Compound; Symmetry; System; measured; Theory; Remark; Average volume per atom [A^3/atom]
cubic Hg4TeO7; F-43m; -; -; AM05; -; 18
CoF2; P42/mnm; -; volume 11.68 Å³/atom (diffraction); MACE-MPA-0 (machine-learned potential); -; 12
rhombohedral ordered InTe0.5Se0.5; R3m; -; -; PBE+D3(BJ); -; 32
Ag2S; Cmcm; -1% biaxial strain in the (001) plane; unstrained Ag2S (P21/c): volume 17.97 Å³/atom (diffraction); MACE-MPA-0 (machine-learned potential); doubtful: it relaxed to a cell whose proportions differ from the given one's by over 8%; 23
Ni6Al7In2; R3; -1.2% uniaxial strain along [1-100]; -; DFT (PBE); -; 15
trigonal In3NAsSb; P3m1; 1.5 GPa; -; SevenNet-l3i5 (machine-learned potential); -; 26
orthorhombic InBi; Immm; uniaxial [100] strain of -0.5%; unstrained InBi (P4/nmm): volume 29.88 Å³/atom (diffraction); DFT (PBEsol); -; 29
cubic ordered Mg0.75Cd0.25O; Pm-3m; -1% equibiaxial strain in (111); -; MACE-MPA-0+D3(BJ) (machine-learned potential); -; 11
AlSb; P4/mmm; -; AlSb (F-43m): volume 28.86 Å³/atom (diffraction); MACE-MPA-0 (machine-learned potential); -; 22
monoclinic MnFe2CoNi8; C2/m; uniaxial [100] strain of -1%; -; DFT (PBE); -; 11
orthorhombic InS; Pnnm; -; volume 23.29 Å³/atom (diffraction); PET-OMAD-S (machine-learned potential); doubtful: it relaxed to a cell whose proportions differ from the given one's by over 8%; 23
rhombohedral MgZn5O6; R3; -; -; DFT (PBEsol); -; 12